TiMnFe4 (space group F-43m) | DFT-r2SCAN | D_calc 7.02 g/cc | E_compound − E_competing phases -8 meV per atom | cohesion energy 4.55 eV per atom | density of states at the Fermi level 0.43 per eV per atom
Sc2Ni3Ir (space group R-3m), (11-26) surface plane, ISPIN = 1 | DFT-r2SCAN | work function Φ 4.0 eV
Th2Ge (space group I4/mcm), (211) surface plane | DFT-r2SCAN | surface energy γ 1.3 J m⁻²
CeRh3B2 (space group P6/mmm), (11-22) surface plane | DFT-r2SCAN | surface energy γ 1.9 J m⁻²
cubic perovskite calcium zirconate | DD-r²SCANH with spin-orbit coupling | calculated energy band gap 5.9 eV
Sn2O3 (tin sesquioxide) (space group P21/c), (100) surface plane | r²SCAN+rVV10 | surface energy γ 0.2 J m⁻²
CaAl2O4 (monocalcium aluminate) (space group P21/m), (010) surface plane | DFT-r2SCAN | adsorption energy of H2O calculated with this run's functional -1.15 eV
Hf2PdAl3 (space group P63/mmc) | DFT-r2SCAN | D_calc 8.93 g/cc | E_compound − E_competing phases -31 meV per atom | cohesion energy 5.28 eV per atom | density of states at the Fermi level 0.59 per eV per atom
Cd2ZnTe3 (space group Cc) | r²SCAN+rVV10 | hydrogenic donor ionization energy ED 12.3 meV | effective donor Bohr radius aD 55.3 Å | static permittivity εs in the screened Coulomb potential of a point charge 10.5
cubic strontium titanate | an optimally tuned hybrid (PBE-based) | tuned amount of Fock exchange in the short range 22.1 % | mean-square spread of the Wannier orbital chosen for optimal tuning 1.25 Å²
CaGa2Se4 (space group P-3m1) | DFT-HSE06 | calculated energy band gap 0.8 eV
GeSe3 (space group P21/m) | optB86b-vdW | interlayer slip barrier per unit area 29.19 meV Å⁻² | sliding energy barrier (higher value if there are two interlayer gaps) 29.19 meV Å⁻²
Nb3Mo3AlSn (space group R3) | DFT-r2SCAN | net magnetization 0.0 μB/atom
Zr5Ga2C3 (space group R-3m), (01-12) surface plane | DFT-r2SCAN | surface energy γ 1.8 J m⁻²
alpha-germanium selenide | HSE06+D3 | mean atomic volume 23 Å^3/atom; vs measured: volume 22.57 Å³/atom (diffraction)
ScGaN2 (space group Pna21) | the study of doping limits (r²SCAN, against HSE06's band edges) | n-type Fermi-level limit below EC 0.45 eV | p-type pinning energy relative to the VBM 0.97 eV